Within SevenNet-0 (machine-learned potential), tetragonal SrCa4Mg (P4/mmm, tetragonal) (remark: without LO-TO splitting) is found to have a highest zone-center phonon frequency of 168 cm⁻¹.
Within GGA-PBEsol, delafossite CuAlO2 (R-3m, rhombohedral) (biaxial ε∥ = +1%, (10-10) plane) (remark: without LO-TO splitting) is found to have a highest zone-center phonon frequency of 732 cm⁻¹. Experimentally, unstrained CuAlO2 (delafossite, R-3m) has a highest zone-centre phonon of 767 cm⁻¹ (powder, Raman spectroscopy).
Within vdW-DF, SrAgSn3 (I4mm) (remark: without LO-TO splitting) is found to have a highest zone-center phonon frequency of 159 cm⁻¹.
Within MACE-MPA-0 (machine-learned potential), orthorhombic BaAg2SnS4 (I222, orthorhombic) (-2.4% strain applied along the [010] axis) (remark: without LO-TO splitting) is found to have a highest zone-center phonon frequency of 324 cm⁻¹.
chalcopyrite ZnGeP2 (I-42d) (+0.5% biaxial strain in the (110) plane) was studied in SevenNet-0 (machine-learned potential) (remark: without LO-TO splitting), where its highest zone-center phonon frequency equals 306 cm⁻¹. In the lab, unstrained ZnGeP2 (I-42d) shows a highest zone-centre phonon of 399 cm⁻¹ (optical phonon spectroscopy).
cubic LiLuC (F-43m, cubic) was studied in PET-OMAD-S+D3(BJ) (machine-learned potential) (remark: without LO-TO splitting), where its highest zone-center phonon frequency equals 476 cm⁻¹.
orthorhombic YPtNi (Imma, orthorhombic) was studied in HSE (remark: without LO-TO splitting), where its highest zone-center phonon frequency equals 262 cm⁻¹.
cubic MnCu4In (F-43m, cubic) (+3% strain applied along the [110] axis) was studied in GGA-PBEsol (remark: without LO-TO splitting), where its highest zone-center phonon frequency equals 340 cm⁻¹.
Within r²SCAN, tetragonal Cs2YbCl4 (I4/mmm, tetragonal) (4.5 GPa) (remark: without LO-TO splitting) is found to have a highest zone-center phonon frequency of 328 cm⁻¹.
Within GGA-PBEsol, orthorhombic MnCo2Sn3 (Cmmm, orthorhombic) (remark: without LO-TO splitting) is found to have a highest zone-center phonon frequency of 271 cm⁻¹.
Within r²SCAN, cubic Ba2MnTeO6 (Fm-3m, cubic) (biaxial ε∥ = -1.5%, (001) plane) (remark: not the ground state; without LO-TO splitting) is found to have a highest zone-center phonon frequency of 672 cm⁻¹.
Within HSE, cubic MgSc2Au (Fm-3m, cubic) (remark: without LO-TO splitting) is found to have a highest zone-center phonon frequency of 278 cm⁻¹.
BiAlSb2S6 (R3m) was studied in HSE06+D3(BJ) (remark: without LO-TO splitting), where its highest zone-center phonon frequency equals 378 cm⁻¹.
SrCuTeF (P4/nmm) (+1.2% uniaxial strain along [100]) was studied in GGA-PBEsol (remark: without LO-TO splitting), where its highest zone-center phonon frequency equals 267 cm⁻¹.
cubic NiAlP (F-43m, cubic) was studied in AM05 (remark: without LO-TO splitting), where its highest zone-center phonon frequency equals 324 cm⁻¹.
tetragonal Sc2TaNbGe2 (P-4m2, tetragonal) was studied in MACE-MPA-0 (machine-learned potential) (remark: without LO-TO splitting), where its highest zone-center phonon frequency equals 221 cm⁻¹.
Within MACE-MPA-0 (machine-learned potential), monoclinic Mg2Cd2Hg2TeS5 (C2, monoclinic) (-3% strain applied along the [010] axis) (remark: without LO-TO splitting) is found to have a highest zone-center phonon frequency of 305 cm⁻¹.
Within r2SCAN+rVV10, h-BN (2 GPa) (remark: without LO-TO splitting) is found to have a highest zone-center phonon frequency of 1371 cm⁻¹. When BN (hexagonal, AA' stacking, P63/mmc) at ambient pressure is measured, the highest zone-centre phonon is 1367 cm⁻¹ (infrared spectroscopy).
Within r²SCAN, hexagonal CrGe2 (P6222, hexagonal) (at the lattice parameters of CrSi2) (remark: without LO-TO splitting) is found to have a highest zone-center phonon frequency of 377 cm⁻¹.
Within GGA-PBEsol, rhombohedral CaLa2ZrO6 (R3, rhombohedral) (remark: without LO-TO splitting) is found to have a highest zone-center phonon frequency of 641 cm⁻¹.
Within PET-OMat-S+D3(BJ) (machine-learned potential), monoclinic GaTeCl (P21/m, monoclinic) (remark: without LO-TO splitting) is found to have a highest zone-center phonon frequency of 378 cm⁻¹.
ZnMoO4 (P2/c) (+1.5% uniaxial strain along [001]) was studied in r²SCAN (remark: without LO-TO splitting), where its highest zone-center phonon frequency equals 878 cm⁻¹. As measured, unstrained ZnMoO4 (P2/c) has a highest zone-centre phonon of 878 cm⁻¹ (powder, FT-Raman).
tetragonal InGaAl2N4 (P-42m, tetragonal) (2.5 GPa) was studied in GGA-PBEsol (remark: without LO-TO splitting), where its highest zone-center phonon frequency equals 678 cm⁻¹.
orthorhombic SrAl2S2Se2 (Cccm, orthorhombic) was studied in r²SCAN (remark: without LO-TO splitting), where its highest zone-center phonon frequency equals 485 cm⁻¹.